Calculated properties

| formula | symmetry | system | functional | remark | result | observed |
|---|---|---|---|---|---|---|
| Al2PAs | Pmn21 | (100) surface, 7.9 Å film | LDA | doubtful: it includes the strain energy of another functional's geometry | surface energy γ 0.97 J/m² | - |
| monoclinic Ga4Te2SeS | Pm, no. 6 | atomically thin sheet, layer number N = 1 | r2SCAN | - | electron affinity (EA) 3.99 eV | - |
| orthorhombic TiHf2SrBa2O9 | Cmmm, no. 65 | - | HSE06 | - | computed energy gap 4.02 eV | - |
| BiSbTe3 | R3m | sheet, 2 layers | LDA | doubtful | electron affinity (EA) 4.67 eV | - |
| cubic B4PN3 | P-43m, no. 215 | - | LDA | - | effective mass of electrons 0.35 m_0 | - |
| Zr2TiSnO8 | I-4m2 | - | rigid-ion Morse (force field) | - | V/N 12.9 Å³/atom | - |
| hexagonal In2SeS | P-6m2, no. 187 | - | PET-OMat-S+D3(BJ) (machine-learned potential) | - | formation energy per atom -0.54 eV/atom | - |
| rhombohedral Ba2HF3 (11-20) | R3m, no. 160 | slab thickness = 6.6 Å | PBEsol | - | IP 3.84 eV | - |
| Be3La2P4 | P-6m2 | - | AM05 | doubtful: it includes the strain energy of another functional's geometry | formation energy per atom -0.61 eV/atom | - |
| AlGa3P2As2 | Pm | - | LDA | - | ΔE_mix vs. Pmc21 Al2PAs and Pmc21 Ga2PAs 2.464 meV/atom | - |
| orthorhombic Sr2CuO3 (distrontium copper trioxide) | Immm, no. 71 | - | PBE | - | V/N 14.9 Å³/atom | volume = 14.54 Å³/atom (diffraction) |
| Mg3Sn | P63/mmc | - | LDA | - | bulk modulus B 47 GPa | - |
| PbSnTe2 | R-3m | neutral Sn-on-Pb antisite, 28-atom cell, from the pure elements | PET-OMat-S (machine-learned potential) | - | formation energy E_f 0.24 eV | - |
| YCBr | C2/m | - | PBE+D3(BJ) | - | mean interlayer spacing ⟨d⟩ 9.743 Å | - |
| rhombohedral Si3C | R3m, no. 160 | - | PBEsol | - | N(E) within ~0.2 eV of EF 0.230 states/eV per atom; average Fermi velocity 8.294 10⁵ m/s | - |
| CSi7 | Amm2 | neutral Si vacancy (site 2 of 5), 32-atom cell, C-rich | MACE-MPA-0 (machine-learned potential) | - | formation energy E_f 1.27 eV | - |
| monoclinic NbTaSc2O8 | P2, no. 3 | neutral Cu_i defect, 24-atom cell, chemical potentials of the pure elements | optB88-vdW | doubtful: it includes the strain energy of another functional's geometry | formation energy E_f 3.85 eV | - |
| hexagonal MnSb (manganese monoantimonide) | P6_3/mmc, no. 194 | Ni_Mn defect, site fraction 1/16 | r2SCAN | - | N(E) within ~0.4 eV of EF 0.446 states/eV per atom; spin polarization near the Fermi level -0.03 %; net spin magnetisation per cell 48.27 Bohr magnetons; largest local spin magnetic moment μ_spin 3.463 Bohr magnetons | - |
| rhombohedral NaBiS2 (sodium bismuth disulfide) | R-3m, no. 166 | (11-20) surface plane, slab thickness = 12.2 Å | r2SCAN | - | computed energy gap 2.03 eV | NaBiS2 (alloy, Fm-3m): band gap = 1.4 eV (nanostructure, optical absorption) |
| zinc-blende GaBi | F-43m | (110) surface, 6.7 Å film | PBEsol | - | average nearest-neighbour interatomic distance 2.736 Å; slab thickness between the outermost nuclei 5.006 Å; min. internuclear distance 2.732 Å | - |
| Ga2SeS | - | atomically thin sheet | rev-vdW-DF2 | doubtful | electron affinity (EA) 4.42 eV | - |
| monoclinic W4S5Se3 | Cm, no. 8 | neutral V_W defect (site 1 of 4), supercell size: 24 atoms | r²SCAN+D3(BJ) | - | computed electronic gap between occupied and empty levels 0.051 eV | - |
| trigonal FeAl2Co3 | P-3m1, no. 164 | - | WC | - | formation energy per atom -0.44 eV/atom | - |
| rhombohedral V2CSi | R-3m, no. 166 | N_C defect, x_N = 25% | PBE | - | N(E) within ~0.4 eV of EF 0.932 states/eV per atom | - |
| tetragonal NbP (niobium monophosphide) | I4_1md, no. 109 | Se_P defect, -2% (001) epitaxial strain, dopant fraction 1/18 | PBE | - | length of lattice vector a 3.276 Å; lattice constant c 11.71 Å; ⟨dNN⟩ (dopant site, 6-fold coordination) 2.571 Å; relative change in mean atomic volume 0.215 % | - |
| monoclinic AlGaIn4As6 | Cm, no. 8 | - | PBE | - | V/N 27.5 Å³/atom | - |
| Si3Ge3N8 | Cc | - | rev-vdW-DF2 | doubtful: it includes the strain energy of another functional's geometry | formation energy per atom -0.69 eV/atom | - |
| tausonite (strontium titanium trioxide) | - | Ni_Ti defect, site fraction 1/7 | r2SCAN | - | substitutional energy 8.21 eV | - |
| Ti4NbReIr2 | R-3m | neutral Re-on-Ir antisite, 32-atom cell | LDA | - | average outward breathing displacement of the defect's nearest neighbours 0.000 Å; maximum host-atom displacement 0.009 Å | - |
| Ni3Te2 | P21/m | (010) surface, 5.6 Å film | PBEsol | - | average nearest-neighbour interatomic distance 2.395 Å; slab thickness between the outermost nuclei 4.309 Å; min. internuclear distance 2.316 Å | - |
| KAuS | Cmcm | Bi substituting for S, 1 in 8 | optB86b-vdW | - | net spin magnetisation per cell 0.999 Bohr magnetons; largest local spin magnetic moment μ_spin 0.413 Bohr magnetons | - |
| cubic Pb4Te3S | Pm-3m, no. 221 | - | PBE | - | density ρ 7.682 g cm⁻³; average nearest-neighbour interatomic distance 3.227 Å; length of lattice vector a 6.454 Å; mean interatomic distance between sulfur and its 6 nearest neighbouring atoms 3.227 Å; mean interatomic distance between tellurium and its 6 nearest neighbouring atoms 3.227 Å | - |